Experiment gives HfO2 (phase not stated) an electronic permittivity of 4 (refractive index squared) and a refractive index of 2.08 (at 480 nm). OII-HfO2 was studied in DFT (r2SCAN), where its electronic dielectric constant equals 5.32, its ionic permittivity equals 21.0, its n equals 2.31, its birefringence equals 0.029, its sub-gap reflectivity R equals 0.156 and its electronic polarizability αe equals 4.19 Å³ per formula unit.

BaS2 (space group Immm) was studied in r²SCAN and r²SCAN+rVV10, where its electronic dielectric constant equals 4.40, its ionic permittivity equals 5.13, its n equals 2.10, its birefringence equals 0.283, its sub-gap reflectivity R equals 0.126 and its electronic polarizability αe equals 11.4 Å³ per formula unit.

When BN (P63/mmc) is measured, the electronic permittivity is 4.95 (hexagonal, in the basal plane, 298 K, pyrolytic, infrared reflectance), the refractive index is 1.952 (3-coordinated, at 589 nm, mean over crystal directions) and the size of the birefringence is 0.9 (hexagonal layered (hBN), single crystal, at 250 nm, optically negative, imaging spectroscopic ellipsometry). hexagonal BN was studied in r²SCAN and r²SCAN+rVV10, where its electronic dielectric constant equals 3.91, its ionic permittivity equals 1.32, its n equals 1.98, its birefringence equals 0.516, its sub-gap reflectivity R equals 0.108 and its electronic polarizability αe equals 2.10 Å³ per formula unit.

Within r²SCAN and r²SCAN+rVV10, In2ThBr6 (space group C2/c) is found to have an electronic dielectric constant of 4.99, a n of 2.23, a birefringence of 0.053, a sub-gap reflectivity R of 0.145, an electronic polarizability αe of 38.8 Å³ per formula unit and a wavenumber of the highest-lying longitudinal polar phonon of 192 cm^-1.

Within DFT (r2SCAN), orthorhombic CsF3H2 (space group P2_12_12_1, #19) is found to have an electronic dielectric constant of 1.93, an ionic permittivity of 3.78, a n of 1.39, a birefringence of 0.002, a sub-gap reflectivity R of 0.026 and an electronic polarizability αe of 5.36 Å³ per formula unit.

Ba3Sc2O5Te (space group P4/mmm) was studied in DFT (r2SCAN), where its electronic dielectric constant equals 4.89, its ionic permittivity equals 17.4, its n equals 2.21, its birefringence equals 0.007, its sub-gap reflectivity R equals 0.142 and its electronic polarizability αe equals 28.3 Å³ per formula unit.

rhombohedral AgS3Sb (space group R-3, #148) was studied in hybrid DFT (HSE06), where its electronic dielectric constant equals 8.39, its n equals 2.90, its birefringence equals 0.609, its sub-gap reflectivity R equals 0.237 and its electronic polarizability αe equals 18.6 Å³ per formula unit.

rhombohedral Al2S5SeZn3 (space group R3, #146) was studied in DFT (r2SCAN), where its electronic dielectric constant equals 5.07, its ionic permittivity equals 3.04, its n equals 2.25, its birefringence equals 0.011, its sub-gap reflectivity R equals 0.148 and its electronic polarizability αe equals 32.1 Å³ per formula unit.